Within r2SCAN, Mn3GaN [No. 221] is found to have an atomic volume of 12.7 Å³ per atom. When Mn3GaN (Pm-3m) is measured, the volume is 11.85 Å³/atom (diffraction).
Within PBE, In2ZrF6 [No. 58] is found to have an atomic volume of 27.2 Å³ per atom.
Y2Ir2In [No. 65] was studied in r2SCAN, where its atomic volume equals 22.5 Å³ per atom.
Within r2SCAN, Mg3Hf4Al6 [No. 191] is found to have an atomic volume of 19.2 Å³ per atom.
Fe2(OH)3Cl [No. 2] was studied in r2SCAN, where its atomic volume equals 11.2 Å³ per atom. Experiment gives Fe2(OH)3Cl (Pnma) a volume of 11.50 Å³/atom (293 K, diffraction).
Within PBE, Li4Rh2ZnPb [I-42d] is found to have an atomic volume of 15.0 Å³ per atom.
Within r2SCAN, HfFe5 [P63mc] is found to have an atomic volume of 13.4 Å³ per atom.
Zr3H2 [Immm] was studied in r2SCAN, where its atomic volume equals 15.3 Å³ per atom.
Within r2SCAN, Cs2CuAgC4 [No. 139] is found to have an atomic volume of 29.3 Å³ per atom.
CrB-type TaB was studied in PBE, where its atomic volume equals 11.4 Å³ per atom. Measurements on it find a volume of 11.21 Å³/atom (diffraction).
LiMgFeF6 [No. 163] was studied in r2SCAN, where its atomic volume equals 10.3 Å³ per atom.
V2Mn4BeAl [No. 129] was studied in r2SCAN, where its atomic volume equals 13.0 Å³ per atom.